crystal, space group, case, experiment, theory, remark, result
PbMgSSe, "P3m1, trigonal", at 2 gigapascals, -, GGA-PBE, -, calculated bandgap 1.1 eV
CoPtSi4, I41/amd, -, -, GGA-PBEsol, -, V/N 14 Å³/atom
AsNbS4, Cm, -, -, PBE+D3(BJ), -, V/N 20 Å³/atom
ordered Al0.8Ga0.2N, "R3m, rhombohedral", "biaxial ε∥ = +1.6%, (0001) plane", -, GGA-PBEsol, -, V/N 11 Å³/atom
MgCd2Te3, Cmc21, -, -, GGA-PBEsol, without LO-TO splitting, top zone-centre optical mode 255 1/cm
indium antimonide, "P63/mmc, hexagonal", -, "InSb (zincblende, F-43m): formation enthalpy = -30.5 kJ/mol (300 K)", PET-OMat-S (machine-learned potential), -, E_f 0.1 eV atom⁻¹
Cr4MnFeB4, P4/m, +1.5% uniaxial strain along [001], -, LDA, -, magnetization M 0.2 μB per atom
BaMoO2S, "P4/mmm, tetragonal", with the lattice vectors of SrMoO2S, -, r²SCAN, -, average DOS within approximately ±0.2 eV of the Fermi level 0.458 states/eV per atom
Ba3Nb2SnO9, "P4/mmm, tetragonal", -, -, MACE-MPA-0 (machine-learned potential), -, E_f -2.7 eV atom⁻¹
WO3, Pm-3m, -, -, GGA-PBE, -, lowest zone-centre optic mode frequency (negative when imaginary) -287.9 1/cm
Pb5Sn2S5Se2, "R3m, rhombohedral", "under biaxial strain of +3% in the (10-10) plane, other dimensions fixed", -, LDA, -, strain energy 16.95 meV/atom; average in-plane stress (tensile positive) 3.168 GPa
ThTc2Si2, "I4/mmm, tetragonal", "under biaxial strain of +1.6% in the (001) plane, other dimensions fixed", -, optB86b-vdW, doubtful, strain energy 9.021 meV/atom
rock salt chromium nitride, "Fm-3m, cubic", -, "ordered moment = 2.4 μB (for Cr, in the orthorhombic phase below the Néel point, by neutron diffraction)", r²SCAN, not the ground state, average DOS within approximately ±0.2 eV of the Fermi level 0.372 states/eV per atom; average band velocity magnitude at EF 2.556 10⁵ m/s; degree of spin polarisation around EF 74.53 %; largest local magnetic moment (spin contribution) 2.691 Bohr magnetons
TiMoS4, "P-6m2, hexagonal", with the lattice vectors of WMoS4, -, LDA, doubtful, average DOS within approximately ±0.2 eV of the Fermi level 0.179 states/eV per atom
Zn4S2SeTe, P3m1, -, -, SCAN, -, calculated Eg^dir 0.687 eV
Ge5C, "P-62m, hexagonal", "biaxial ε∥ = -1%, (0001) plane", -, GGA-PBE, -, average DOS within approximately ±0.4 eV of the Fermi level 0.066 states/eV per atom; strain energy 2.953 meV/atom; average in-plane stress (tensile positive) -2.335 GPa
CuCo2BiO4, "C2/m, monoclinic", -, -, MACE-MPA-0 (machine-learned potential), -, lowest zone-centre optic mode frequency (negative when imaginary) -35.32 1/cm
CSi2, "P-3m1, trigonal", -, -, GFN1-xTB (tight binding), -, V/N 16 Å³/atom
high quartz (silica), -, -, -, optB88-vdW, doubtful, hole conductivity effective mass (directional harmonic mean) 3.056 mₑ
ordered SrHf0.5Ti0.5O3, "Fm-3m, cubic", "biaxial ε∥ = -2%, (001) plane", -, GGA-PBEsol, -, ρ 6.662 g/cm^3; mean distance to the closest neighbouring atom 2.102 angstrom; shortest Sr–neighbor distance in the first coordination shell 2.770 angstrom; longest Sr bond length in the first coordination shell 2.815 angstrom; relative change in the (001) interplanar spacing 1.125 %
aluminum telluride, "Cc, monoclinic", -, -, PET-OMat-S+D3(BJ) (machine-learned potential), -, V/N 31 Å³/atom
Ga2PSb, R3m, -, -, GGA-PBEsol, -, ρ 5.020 g/cm^3; mean distance to the closest neighbouring atom 2.431 angstrom; a-axis lattice constant 4.082 angstrom; unit cell dimension c 20.09 angstrom; mean distance between the phosphorus site and the 4 closest atoms 2.430 angstrom
Ti2HfMoSi4, "Pmm2, orthorhombic", -, -, GGA-PBE, -, average DOS within approximately ±0.2 eV of the Fermi level 0.516 states/eV per atom
PbSi5, "P3m1, trigonal", +1.2% uniaxial deformation along [0001], -, LDA, -, average DOS within approximately ±0.2 eV of the Fermi level 0.174 states/eV per atom